DFT results

triclinic SnSiGe2O8 in #2
functional: GGA-PBEsol
average distance from Ge to its 6 nearest neighbors: 1.906 Å

monoclinic In2GaAl2P5 in #8, neutral P-on-In antisite defect (P_In) (site 2 of 2), simulation box of 30 atoms
functional: GGA-PBEsol
mean outward NN displacement Δr around the defect: -0.089 Å
largest atomic shift in the host crystal: 0.223 Å

monoclinic ZnCd2Hg3S3Te3 in #8, neutral Te-on-Hg antisite defect (Te_Hg) (site 2 of 2), 36 atoms per supercell, pure elements as reference
functional: PET-OMat-S (machine-learned potential)
ΔEf: 1.37 eV

hexagonal TiSSe in #186, atomically thin sheet, 3 ML
functional: PBE+D3(BJ)
cleaving energy: 0.49 J m-2

tetragonal CeLaFe2Si2 in #99, substitutional Ba on the La site (Ba_La), 1 in every 4 substituted
functional: GGA-PBEsol
energy of substitution: 1.40 eV

wurtzite AlAs in P63mc, Se substituting for As, 1 in 18
functional: GGA-PBE
lattice parameter a: 4.074 Å
c-axis length: 6.611 Å
mean dopant–neighbour distance over the 4 closest atoms: 2.575 Å
relative change in mean atomic volume: 0.730 %

cubic Ti2C (dititanium carbide) in #227, (001) facet, 8.6 Å thick film
functional: PET-OMat-S (machine-learned potential)
surface energy γ: 1.81 J m-2

AlB2P3 in P3m1, (11-20) surface, 8.5 Å film
functional: GGA-PBE
ionization potential (IP): 5.18 eV

tetragonal SrHfSb2Te2 in #99
functional: LAK
calculated energy separation between the highest filled and lowest empty states: 0.000 eV

trigonal WMoSeSTe2 in #156
functional: rev-vdW-DF2
lattice parameter a: 3.383 Å
c-axis length: 13.31 Å

Hf3S5Se, atomically thin sheet
functional: LDA
remark: doubtful
ionization potential (IP): 6.33 eV

Ga3AsSb2 in Imm2, (010) surface, 12.9 Å film
functional: GGA-PBE
CBM depth below vacuum: 4.23 eV

trigonal Hg3Zn2CdS3Se3 in #157, neutral Hg-on-Se antisite defect (Hg_Se), 36 atoms per supercell, pure elements as reference
functional: RPBE
remark: doubtful: it includes the strain energy of another functional's geometry
ΔEf: 2.87 eV

rhombohedral Lu2ScAlO6 in #146
functional: SCAN
remark: doubtful: it includes the strain energy of another functional's geometry
formation enthalpy: -3.68 eV/atom

rhombohedral PbSnSTe in #160, neutral Te vacancy (V_Te), simulation box of 28 atoms
functional: LDA
calculated energy separation between the highest filled and lowest empty states: 0.000 eV

RbO in Immm, (100) surface, 6.2 Å film
functional: GGA-PBEsol
CBM depth below vacuum: 1.23 eV

monoclinic Ca2Ti2MnO8 in #12
functional: GGA-PBEsol
volume per atom: 11.8 A^3/atom

Pb2SSe in R-3m
functional: GGA-PBE
volume per atom: 28.5 A^3/atom

monoclinic HfZrO4 (HZO) in #14, (001) facet, 10.7 Å thick film
functional: HSE03
calculated direct gap Eg,dir: 4.850 eV

GeBi2Se2Te2 in R3m
functional: LDA
remark: doubtful: the gap is so narrow that the bands may be inverted
directional harmonic mean hole mass ⟨1/mh*⟩⁻¹: 0.220 m_0

orthorhombic Y2Sc3N5 in #71
functional: GGA-PBEsol
lattice parameter a: 3.271 Å
lattice constant b: 4.648 Å
c-axis length: 16.39 Å
D_calc: 5.102 g/cc
average nearest-neighbor distance ⟨dNN⟩: 2.277 Å
minimum interatomic distance: 2.219 Å

rock-salt LiCl in Fm-3m, neutral H interstitial, 32-atom cell
functional: HSE06@PBE
calculated energy separation between the highest filled and lowest empty states: 3.087 eV
total spin magnetic moment of the cell: 1 μB
max. atomic spin moment ms: 0.217 μB

monoclinic Au3Cd2 in #12, (001) facet, 9.5 Å thick film
functional: GGA-PBEsol
average nearest-neighbor distance ⟨dNN⟩: 2.757 Å
distance between the top and bottom atomic planes of the slab: 7.863 Å
minimum interatomic distance: 2.726 Å

MgZnO2 in P-4m2, neutral Mg vacancy, 32-atom cell
functional: r²SCAN
total spin magnetic moment of the cell: 2 μB
max. atomic spin moment ms: 0.307 μB

rhombohedral BiSbBr6 in #146, atomically thin sheet, 2 ML
functional: PBE0@PBE
calculated direct gap Eg,dir: 3.920 eV

monoclinic Nb2W2Mo in #12, (100) facet, 13.2 Å thick film
functional: GGA-PBE
DOS within ~0.2 eV of EF: 0.751 states/eV per atom

monoclinic Ge2SiN4 in #6, neutral native Ge interstitial (Ge_i), simulation box of 28 atoms
functional: HSE06@PBE
calculated largest energy gap near the Fermi level: 2.512 eV
calculated energy separation between the highest filled and lowest empty states: 2.512 eV

Ge7Si in R3m, As substituting for Ge (site 3 of 7), 1 in 28
functional: r²SCAN
remark: doubtful
energy of substitution: 0.51 eV

monoclinic NiAgCu2 in #11, (010) facet, 4.0 Å thick film
functional: GGA-PBE
E_vac − EF: 4.10 eV

monoclinic copper germanium sulfide
functional: r²SCAN
volume per atom: 18.3 A^3/atom

monoclinic KSbS2 in #15, (001) facet, 5.9 Å thick film
functional: HSE06@PBE
calculated direct gap Eg,dir: 2.203 eV
experiment: bulk KSbS2 (C2/c): band gap 1.67 eV (polycrystal, 300 K, database entry flagged as not calculated)

trigonal SnGe2SeTe2 in #156, substitutional I on the Te site (I_Te) (3-fold site), 1 in every 8 substituted
functional: revPBE
calculated largest energy gap near the Fermi level: 0.552 eV
calculated energy separation between the highest filled and lowest empty states: 0.000 eV